Calculated properties

Hg₂PbO₄ [C2/m] | DFT-r2SCAN | atomic volume 15.7 A^3/atom
C12H18N4O [P-1] | r2SCAN+rVV10 | atomic volume 8.2 A^3/atom
CrAg₂Br₆ [P1̄] | r2SCAN+U+rVV10 | atomic volume 26.6 A^3/atom
W₂Sr₅N₇ [P1̄] | DFT-r2SCAN | atomic volume 18.1 A^3/atom
Sn₃PtSr₃ [C2/m] | DFT-r2SCAN | atomic volume 30.3 A^3/atom
Ga₃AuMg₄ [P4/mmm] | DFT-r2SCAN | atomic volume 18.2 A^3/atom
Pt₄Mo₅ [I4/mmm] | DFT-r2SCAN | atomic volume 15.3 A^3/atom
Sr₃PbC₄O₁₂ [R32] | DFT-r2SCAN | atomic volume 14.8 A^3/atom
MoNb₃ [P4/mmm] | DFT-r2SCAN | atomic volume 17.3 A^3/atom
C16H16Cl2N4O6 [P-1] | r2SCAN+rVV10 | atomic volume 10.3 A^3/atom [measured: volume 10.87 Å³/atom (213 K, diffraction)]
Be₂K₄Cs₂O₅ [C2/m] | DFT-r2SCAN | atomic volume 18.4 A^3/atom
Mg₅LaP₄ [P3̄m1] | DFT-r2SCAN | atomic volume 20.9 A^3/atom